Computed values

Sc3SnN (Pm-3m) by r2SCAN → ΔHf -1.29 eV per atom
BCoMo (Pnma, No. 62) by r2SCAN → ΔHf -0.38 eV per atom
Mo15O48SeY16 (P-1, No. 2) by r²SCAN+U → ΔHf -2.89 eV per atom
N16Y7ZnZr8 (P-1, No. 2) by r2SCAN → ΔHf -1.85 eV per atom
AuY (Cmcm, No. 63) by r²SCAN+rVV10 → ΔHf -0.94 eV per atom
La4Cu3Sb8 (I-42m) by r²SCAN+rVV10 → ΔHf -0.89 eV per atom
pyrite-type IrO2 by r²SCAN+rVV10 → ΔHf -0.92 eV per atom [measured: IrO2 (TiO2 type, P42/mnm): formation enthalpy = -57.7 kcal/mol, or -0.834 eV/atom (298 K)]
CsN2Nb (Fd-3m, No. 227) by r2SCAN → ΔHf -1.01 eV per atom
BaCu4S4 (I4/m, No. 87) by r2SCAN → ΔHf -0.76 eV per atom
O16PdZn15 (Cm, No. 8) by r²SCANh → ΔHf -1.54 eV per atom
BaCaHgTe3 (Cmcm) by r²SCAN+rVV10 → ΔHf -1.39 eV per atom
Cu2LiPSe4 (I-42m, No. 121) by r²SCAN+rVV10 → ΔHf -0.43 eV per atom
m = 4 monophosphate tungsten bronze O8PW2 by r²SCAN+rVV10 → ΔHf -2.36 eV per atom
Ba7NiO16Sr8 (C2/m, No. 12) by r2SCAN → ΔHf -2.67 eV per atom
Sr-gehlenite (Al2O7SiSr2) (Cmm2, No. 35) by r2SCAN → ΔHf -3.31 eV per atom [measured: Al2O7SiSr2 (P-421m): formation enthalpy = -941.83 kcal/mol (298 K)]
Bi2Te3 (P21/m, No. 11) by r²SCAN+rVV10 → ΔHf -0.23 eV per atom [measured: Bi2Te3 (hexagonal, R-3m): formation enthalpy = -78.7 kJ/mol, or -0.163 eV/atom (298 K)]
Ni3P-type GeTa3 by r2SCAN → ΔHf -0.31 eV per atom
Ca10Si3O12(SO4)3F2 (P-6) by r2SCAN → ΔHf -2.98 eV per atom
CdNPr3 (Pm-3m, No. 221) by r2SCAN → ΔHf -0.79 eV per atom
BaCaSn (Pnma, No. 62) by r²SCAN+rVV10 → ΔHf -0.84 eV per atom
normal spinel Mg2O4Sn by r2SCAN → ΔHf -2.47 eV per atom
LiMgRhGa (F-43m) by r2SCAN → ΔHf -0.53 eV per atom
ordered GaSb0.25As0.75 (P-43m, No. 215) by r²SCAN+rVV10 → ΔHf -0.35 eV per atom
orthorhombic K3S4Sb by r²SCAN+rVV10 → ΔHf -1.08 eV per atom
BCl2CsO3Zn2 (R32, No. 155) by HSE06 → ΔHf -1.98 eV per atom
Zr5Sn3 (P63/mcm) by LDA → ΔHf -0.64 eV per atom [measured: formation enthalpy = -569.6 kJ/mol (direct synthesis calorimetry)]
Tl2Cu2SnTe4 (Fmm2) by r2SCAN → ΔHf -0.23 eV per atom
Ga4Li5 (P-3m1, No. 164) by r²SCAN+rVV10 → ΔHf -0.36 eV per atom
CdHg2S4Zn (I-4, No. 82) by HSE06+D3 → ΔHf -0.54 eV per atom
TlNdTe2 (R-3m) by r²SCAN+rVV10 → ΔHf -1.26 eV per atom
CdHg4Se4Te (R3m, No. 160) by r²SCAN+rVV10 → ΔHf -0.30 eV per atom
Cd2Hg2Se5Zn (I-4m2, No. 119) by r²SCAN+rVV10 → ΔHf -0.54 eV per atom